Al2SeS, sheet | DFT-HSE06 | ionization energy: 6.6 eV
LiAu7O4 (lithium gold oxide) [C2/m, No. 12] | PBEsol0 | calculated smallest direct gap: 2.108 eV
CoPd intermetallic [P-6m2, No. 187] | DFT-PBE | volume: 13 Å³/atom
MnPd2 intermetallic [Pnma, No. 62], +1.5% uniaxial strain along [001] | CHGNet 0.3.0 (machine-learned potential) (remark: doubtful: it relaxed to a cell whose proportions differ from the given one's by over 8%) | volume: 15 Å³/atom
TaRhCu2 intermetallic [P4/mmm, No. 123] | WC (remark: doubtful: it includes the strain energy of another functional's geometry) | energy of formation: 0.0 eV/atom
MnTi2SnO6 (manganese titanium tin oxide) [R3, No. 146] | DFT-PBE (remark: doubtful) | mean electron mass: 2.41 m_e
Cr2F5 [C2/c], spins alternating (001) planes | DFT-PBE | volume: 13 Å³/atom; vs measured: Cr2F5 (C2/c): volume 12.87 Å³/atom (diffraction)
scandium niobate (ScNbO4) [P-4m2, No. 115] | GW (G₀W₀@PBE) | calculated smallest direct gap: 3.210 eV; vs measured: ScNbO4 (monoclinic wolframite-type, P2/c): band gap 4.8 eV (powder, UV-vis diffuse reflectance)